DFT results

monoclinic Al2GaP3 (space group Cc, #9), (001)-plane biaxial strain: +3% | DFT-PBEsol | average volume per atom: 21 A^3/atom
Pb4SSe2Te (space group Pmm2) | GFN1-xTB (tight binding) (remark: doubtful: it relaxed to a cell whose proportions differ from the given one's by over 8%) | average volume per atom: 27 A^3/atom
cubic SrTiO3 (space group Pm-3m, #221), uniaxial strain ε = +2.4% along [111] | SevenNet-l3i5+D3(BJ) (machine-learned potential) | average volume per atom: 12 A^3/atom [experiment: unstrained SrTiO3 (Pm-3m): volume 11.85 Å³/atom (diffraction)]
WMoSe4 (space group P-6m2) | PET-MAD-S 1.6+D3(BJ) (machine-learned potential) | average volume per atom: 21 A^3/atom
monoclinic HfCoNi2Si4 (space group Pm, #6), at p = 10 GPa | DFT-PBEsol | average volume per atom: 12 A^3/atom
rhombohedral GaAlN2 (space group R3m, #160), (0001)-plane biaxial strain: +3% | PET-MAD-S 1.6 (machine-learned potential) | average volume per atom: 11 A^3/atom
tetragonal CdZnO2 (space group P-4m2, #115), (001)-plane biaxial strain: +1.2% | PET-MAD-S 1.6 (machine-learned potential) | average volume per atom: 14 A^3/atom
monoclinic YLuSi2O7 (space group C2, #5), uniaxial strain ε = -1.6% along [001] | PET-MAD-S 1.6 (machine-learned potential) | average volume per atom: 13 A^3/atom
monoclinic CuBiCl4 (space group C2/m, #12) | optB88-vdW | average volume per atom: 25 A^3/atom
hexagonal Be2YN2Cl (space group P-6m2, #187) | SevenNet-l3i5+D3(BJ) (machine-learned potential) | average volume per atom: 12 A^3/atom
Ag2CuAl2 (space group R3m) | DFT-PBEsol | average volume per atom: 15 A^3/atom
hexagonal Al4SbPS3 (space group P-6m2, #187) | PBE+D3(BJ) | average volume per atom: 20 A^3/atom